{"formula": "MnGa4", "sg": "Im-3m", "case": "+2% biaxial strain in the (111) plane", "lab value": "unstrained MnGa4 (cubic PtHg4 type, Im-3m): ordered moment = 0.8 μB (for Mn, 1.5 K, neutron powder diffraction)", "xc": "rMS-RPBEl", "electronic DOS in a window of about ±0.4 eV centered on the Fermi energy [states/eV per atom]": 0.278, "maximum local spin moment [μ_B]": 1.727}
{"formula": "tetragonal AgGaSe2", "sg": "No. 115", "lab value": "AgGaSe2 (I-42d): formation enthalpy = -239.4 kJ/mol (298 K, EMF)", "xc": "SevenNet-l3i5 (machine-learned potential)", "formation energy per atom [eV/atom]": -0.4}
{"formula": "In2MnZnF6", "sg": "Fm-3m", "case": "+2% biaxial strain in the (110) plane", "xc": "PBEsol", "volume per atom [Å^3/atom]": 15}
{"formula": "rhombohedral Al7As5Sb2", "sg": "No. 160", "case": "under an applied pressure of 6 GPa", "xc": "HSE06", "remark": "without LO-TO splitting", "top zone-centre optical mode [cm-1]": 420}